Simulation summary

LiCrVF6 (space group P42nm) by r2SCAN+U => mass per unit volume 3.71 g/cm3
RbNbWO6 (space group P3) by r²SCAN => atomic volume 16.7 Å^3/atom
MgZnSi2P4 (space group Pc) by HSE => calculated VBM–CBM gap 2.36 eV
ThPb (space group Amm2) by r²SCAN => atomic volume 31.0 Å^3/atom [experimental value: ThPb (I41/amd): volume 29.15 Å³/atom (diffraction)]
LiGdW2B6 (space group Pm) by r²SCAN => bulk modulus 187 GPa
TlAg3Se2 (space group C2/m) by GGA-PBE => ΔEf -0.17 eV atom⁻¹ [experimental value: TlAg3Se2 (phase not stated): formation enthalpy -0.1961 eV/atom (298 K, EMF)]
NaMoS2 (space group P-1) by HSEsol => calculated VBM–CBM gap 1.48 eV
ordered Cs0.8Rb0.2Au (space group I4/m) by GGA-PBE => atomic volume 50.0 Å^3/atom
HoMg3Cu2Ag2 (space group Pn-3m), no spin by r²SCAN => mass per unit volume 6.57 g/cm3, total density of states (TDOS) at EF 0.535 per eV per atom
CuCo4GaSe6 (space group C222) by r²SCAN => calculated min. direct gap 0.95 eV
KHgO (space group I4/mmm), start: r²SCAN by G₀W₀@r2SCAN => lowest direct r2SCAN+G0W0 bandgap 3.05 eV, smallest vertical gap minus band gap by single-shot GW on r2SCAN orbitals 0.29 eV
TiTcS2Br2 (space group P-1) by HSE => calculated VBM–CBM gap 1.35 eV